DFT results

Cd3ZnS2Te2 (R3m) by N12 (remark: doubtful: it includes the strain energy of another functional's geometry) → formation energy -0.45 eV/atom
monoclinic HfZr5In3N3 (Cm) by HSE06 → calculated band gap 0.00 eV
rhombohedral Rh2Cu3 (R-3m) by AM05+SOC → calculated band gap 0.00 eV
Sr3BaS4 (Pm-3m) by AM05 → volume 28.5 Å³/atom
rhombohedral Na2MnSnI6 (R3) by PBEsol → volume 35.9 Å³/atom
ilmenite-type ZnGeO3 (R-3) by r2SCAN (remark: without LO-TO splitting) → highest zone-center phonon 708 cm-1
rhombohedral LaInS2 (R-3m) by vdW-DF (remark: doubtful: it includes the strain energy of another functional's geometry) → formation energy -1.53 eV/atom
ZrW2S2Se4 (C2) by rVV10 → mean distance from the W site to its 6 nearest neighbours 2.565 Å
hexagonal ScPtGa (P63/mmc), lattice fixed to that of TiPtGa by BEEF-vdW (remark: without LO-TO splitting) → highest zone-center phonon 313 cm-1
YGaO2S (P4mm) by RS-DDH → calculated band gap 3.73 eV
tetragonal NbPd (P4/mmm) by r²SCAN+D3(BJ)-ATM+SOC → density of states within about 0.4 eV of the Fermi level 0.726 states/eV per atom
orthorhombic AgAuSn8 (C222), (100) in-plane biaxial strain of -2% by r2SCAN → lattice constant a 6.646 Å, lattice constant b 11.91 Å, lattice constant c 6.382 Å, density 8.248 g/cm³, mean distance to the nearest neighbour 2.884 Å, shortest distance from Au to its first shell of neighbours 2.878 Å
tetragonal ScPtRh2 (P4/mmm), under an applied pressure of 10 GPa by r2SCAN → lattice constant a 3.886 Å, lattice constant c 3.827 Å, density 12.81 g/cm³, mean distance to the nearest neighbour 2.727 Å, mean distance from the Rh site to its 12 nearest neighbours 2.734 Å
hexagonal RhAl6Ge2 (P-62m) by HSE06 (remark: doubtful: it includes the strain energy of another functional's geometry) → formation energy -0.33 eV/atom
CaPd2Sn (R-3m) by PBEsol → formation energy -0.71 eV/atom
alpha-MoB by HSE12 → lowest optical phonon at the zone centre (negative if imaginary) 171.2 cm⁻¹
Sc3In3Ga2N8 (P2/m), +1.2% biaxial strain in the (010) plane by r2SCAN (remark: without LO-TO splitting) → highest zone-center phonon 634 cm-1
monoclinic NaHSe (Cc) by r2SCAN → static dielectric constant 4.6
PdNiAuIn (P-1) by LDA (remark: doubtful: the average over energy may be far from the value at the Fermi level itself, and can even change the other way) → density of states within about 0.4 eV of the Fermi level 0.439 states/eV per atom
elpasolite Cs2NaScBr6 by TM → calculated smallest direct gap 3.311 eV
hexagonal CdTe, under an applied pressure of 8 GPa by HSE06 → calculated band gap 2.05 eV [experiment: CdTe (wurtzite, P63mc): band gap 1.53 eV (nanostructure, micro-photoluminescence)]
monoclinic PdNb2S4Se2 (C2/m), +1% uniaxial deformation along [010] by OFR2 → density of states within about 0.2 eV of the Fermi level 0.174 states/eV per atom
PbFCl-type LaSeF (P4/nmm) by SOGGA → electron effective mass 0.41 m_e
monoclinic AlGa2P2Sb (Cm) by GW (G0W0 from HSE06) → calculated smallest direct gap 1.740 eV